Simulation summary

ferroelectric LiTaO3 (R3c) was studied in DFT (PBE), where its cell parameter a equals 5.192 Å, its lattice constant c equals 13.92 Å, its ρ equals 7.232 g/cm^3, its avg. NN distance rNN equals 1.952 Å and its separation of the closest pair of atoms equals 1.923 Å. Experimentally, it has a = 5.153, c = 13.767 Å (powder XRD) and a density of 7.3 g/cm³.
Within DFT (PBE), Mg substituting for Zn in rock-salt ZnO (Fm-3m) (1 in 16) is found to have a cell parameter a of 4.333 Å, a mean dopant-site bond length (CN = 6) of 2.141 Å and a volume change per atom of -0.369 %.